Calculations on wurtzite AlN (on the lattice of GaN) with revPBE+D3(BJ) yield a VRH shear modulus G of 117.1 GPa, a VRH Young's modulus of 264.5 GPa, an elastic modulus C11 of 294.1 GPa, an elastic modulus C12 of 52.27 GPa and an elastic modulus C13 of 23.38 GPa. When unstrained AlN (P63mc) is measured, the shear modulus is 130 GPa (polycrystal, ultrasonic), the Young's modulus is 345 GPa (298 K), the C11 is 410.5 GPa (single crystal, ultrasonic pulse-echo) and the C12 is 149 GPa. When unstrained AlN (wurtzite, P63mc) is measured, the C13 is 100 GPa (300 K).
With r²SCAN, we obtain for InAlTe3 (space group P63/mmc) (remark: doubtful: it includes the strain energy of another functional's geometry) a ΔE_f of -0.3 eV/atom.
Calculations on Hf3Nb3C2N4 (space group C2/m) (C2/m order with 33% unlike pairs) with PET-OMat-S (machine-learned potential) yield a ΔE_f of -1.2 eV/atom.
With PBEsol, we obtain for Pb2ZnN2 (space group I4/mmm) (at 5 GPa) a calculated E_gap of 0.0 eV.
Calculations on PbSe (space group Fm-3m) (on the lattice of PbS) with PBE yield a mean distance to the closest neighbouring atom of 3.004 Å and an average nearest-neighbor distance at the 6-coordinate Se site of 3.004 Å.
Calculations on CoRuCu (space group I4mm) with LAK yield an electronic DOS in a window of about ±0.2 eV centered on the Fermi energy of 0.865 states/eV per atom, a mean carrier speed at the Fermi energy of 3.905 10⁵ m/s, a spin polarization near E_F of -2.72 % and a maximum local spin moment of 1.947 μB.
Calculations on Zn6P3As (space group R-3m) with PET-MAD-S 1.6 (machine-learned potential) yield a ΔE_f of -0.1 eV/atom.
With LDA, we obtain for Pb2TiNbO6 (space group P4/mmm) a ρ of 8.819 g cm⁻³, a mean distance to the closest neighbouring atom of 2.111 Å, a lattice parameter a of 3.943 Å, a c-axis length of 7.885 Å and an average nearest-neighbor distance at the 6-coordinate Nb site of 1.976 Å.